{"formula": "hexagonal TiZr2C", "sg": "P-6m2", "xc": "SevenNet-0 (machine-learned potential)", "remark": "without LO-TO splitting", "maximum zone-center phonon frequency (no LO-TO splitting) [1/cm]": 526}
{"formula": "cubic InPdHfMg", "sg": "F-43m", "xc": "PBEsol", "remark": "without LO-TO splitting", "maximum zone-center phonon frequency (no LO-TO splitting) [1/cm]": 242}
{"formula": "ZrPd3Au2", "sg": "Cmmm", "case": "+1% biaxial strain in the (001) plane", "xc": "PBEsol", "remark": "without LO-TO splitting", "maximum zone-center phonon frequency (no LO-TO splitting) [1/cm]": 197}
{"formula": "orthorhombic Cd2BaS3", "sg": "Immm", "case": "fixed BaSr2S3 cell", "xc": "PBEsol", "remark": "without LO-TO splitting", "maximum zone-center phonon frequency (no LO-TO splitting) [1/cm]": 221}
{"formula": "KMnSe2", "sg": "I-4m2", "xc": "HSE06", "remark": "doubtful: it relaxed to a cell whose proportions differ from the given one's by over 8%; without LO-TO splitting", "maximum zone-center phonon frequency (no LO-TO splitting) [1/cm]": 246}
{"formula": "AlBN2", "sg": "Pm", "case": "at 5 GPa", "xc": "rev-vdW-DF2", "remark": "without LO-TO splitting", "maximum zone-center phonon frequency (no LO-TO splitting) [1/cm]": 1347}
{"formula": "monoclinic tungsten diphosphide", "experiment": "highest zone-centre phonon 508 cm⁻¹ (single crystal, Raman scattering)", "xc": "PBEsol", "remark": "without LO-TO splitting", "maximum zone-center phonon frequency (no LO-TO splitting) [1/cm]": 487}
{"formula": "trigonal Ga3NPSb", "sg": "P3m1", "case": "[0001], [11-20] shear strain component = +1.5%", "xc": "PBEsol", "remark": "without LO-TO splitting", "maximum zone-center phonon frequency (no LO-TO splitting) [1/cm]": 558}
{"formula": "cubic Fe2MnSi", "sg": "Fm-3m", "case": "uniaxial [001] strain of +1.5%, laterally clamped", "xc": "r²SCAN", "remark": "doubtful; without LO-TO splitting", "maximum zone-center phonon frequency (no LO-TO splitting) [1/cm]": 353}
{"formula": "tetragonal Al3NAs2", "sg": "I-4m2", "case": "under biaxial strain of +4.5% in the (001) plane", "xc": "r²SCAN", "remark": "without LO-TO splitting", "maximum zone-center phonon frequency (no LO-TO splitting) [1/cm]": 473}
{"formula": "NiSc2O", "sg": "R3m", "xc": "HSE06", "remark": "without LO-TO splitting", "maximum zone-center phonon frequency (no LO-TO splitting) [1/cm]": 353}
{"formula": "ZrCrN", "sg": "P4/nmm", "xc": "HISS", "remark": "without LO-TO splitting", "maximum zone-center phonon frequency (no LO-TO splitting) [1/cm]": 567}
{"formula": "tetragonal Hg3S2Te", "sg": "I-4m2", "xc": "PET-OMat-S (machine-learned potential)", "remark": "without LO-TO splitting", "maximum zone-center phonon frequency (no LO-TO splitting) [1/cm]": 227}
{"formula": "tetragonal SnTaBa2O6", "sg": "P4/mmm", "case": "uniaxially strained by +0.75% along [110]", "xc": "r²SCAN", "remark": "without LO-TO splitting", "maximum zone-center phonon frequency (no LO-TO splitting) [1/cm]": 639}
{"formula": "trigonal Cu2YLaSi2", "sg": "P-3m1", "xc": "PET-MAD-S 1.6 (machine-learned potential)", "remark": "without LO-TO splitting", "maximum zone-center phonon frequency (no LO-TO splitting) [1/cm]": 278}
{"formula": "hexagonal Al3Zr2Hf2", "sg": "P6/mmm", "xc": "PBEsol", "remark": "without LO-TO splitting", "maximum zone-center phonon frequency (no LO-TO splitting) [1/cm]": 414}
{"formula": "trigonal Zn2MgF6", "sg": "P-31m", "case": "at a pressure of 16 GPa", "xc": "r²SCAN", "remark": "without LO-TO splitting", "maximum zone-center phonon frequency (no LO-TO splitting) [1/cm]": 572}
{"formula": "orthorhombic ordered HfSn0.5Si0.5O4", "sg": "Cmm2", "case": "fixed Hf2SnTiO8 cell", "xc": "PBEsol", "remark": "without LO-TO splitting", "maximum zone-center phonon frequency (no LO-TO splitting) [1/cm]": 735}
{"formula": "hexagonal AlSc3O", "sg": "P63/mmc", "xc": "HSE06", "remark": "without LO-TO splitting", "maximum zone-center phonon frequency (no LO-TO splitting) [1/cm]": 586}
{"formula": "orthorhombic LaBa3", "sg": "Cmmm", "case": "fixed Ba3Sr cell", "xc": "PBEsol", "remark": "without LO-TO splitting", "maximum zone-center phonon frequency (no LO-TO splitting) [1/cm]": 70}
{"formula": "Ga3AlN4", "sg": "R3m", "xc": "PBEsol", "remark": "without LO-TO splitting", "maximum zone-center phonon frequency (no LO-TO splitting) [1/cm]": 763}
{"formula": "CaLa2Hg3", "sg": "P4/mmm", "xc": "PBEsol", "remark": "without LO-TO splitting", "maximum zone-center phonon frequency (no LO-TO splitting) [1/cm]": 156}
{"formula": "cubic Au3AsSe4", "sg": "P-43m", "xc": "HSE06", "remark": "without LO-TO splitting", "maximum zone-center phonon frequency (no LO-TO splitting) [1/cm]": 154}
{"formula": "Au3VSSe3", "sg": "R3m", "xc": "r²SCAN", "remark": "without LO-TO splitting", "maximum zone-center phonon frequency (no LO-TO splitting) [1/cm]": 370}
{"formula": "monoclinic AuCuTlRbI4", "sg": "C2", "case": "uniaxially strained by -1% along [100]", "xc": "HSE06", "remark": "without LO-TO splitting", "maximum zone-center phonon frequency (no LO-TO splitting) [1/cm]": 241}
{"formula": "tetragonal ordered Hf0.5Zr1.5Zn", "sg": "P4mm", "case": "fixed HfZr3Cu2 cell", "xc": "r²SCAN", "remark": "without LO-TO splitting", "maximum zone-center phonon frequency (no LO-TO splitting) [1/cm]": 210}
{"formula": "tetragonal niobium arsenide", "sg": "I41md", "case": "under biaxial strain of -1% in the (110) plane", "experiment": "unstrained NbAs (body-centred tetragonal, non-centrosymmetric (C4v), I41md): highest zone-centre phonon 275 cm⁻¹ (single crystal, 300 K, Raman spectroscopy)", "xc": "r²SCAN", "remark": "without LO-TO splitting", "maximum zone-center phonon frequency (no LO-TO splitting) [1/cm]": 274}
{"formula": "rhombohedral IrRu3Sc2", "sg": "R-3m", "case": "fixed Sc2Fe3Ir cell", "xc": "SevenNet-l3i5 (machine-learned potential)", "remark": "without LO-TO splitting", "maximum zone-center phonon frequency (no LO-TO splitting) [1/cm]": 363}
{"formula": "Li2AlF5", "sg": "P4/mmm", "xc": "LDA", "remark": "without LO-TO splitting", "maximum zone-center phonon frequency (no LO-TO splitting) [1/cm]": 884}
{"formula": "monoclinic Al3CaGe", "sg": "Cm", "xc": "PET-OMat-S (machine-learned potential)", "remark": "doubtful; without LO-TO splitting", "maximum zone-center phonon frequency (no LO-TO splitting) [1/cm]": 363}
{"formula": "monoclinic Hg2Cd2Mg2TeS5", "sg": "C2", "case": "uniaxial [010] strain of +3%, laterally clamped", "xc": "PBEsol", "remark": "without LO-TO splitting", "maximum zone-center phonon frequency (no LO-TO splitting) [1/cm]": 323}
{"formula": "rhombohedral ordered Mg0.4Zn0.6S", "sg": "R3m", "case": "[1-100], [11-20] shear strain component = +1.12%", "xc": "PBEsol", "remark": "without LO-TO splitting", "maximum zone-center phonon frequency (no LO-TO splitting) [1/cm]": 393}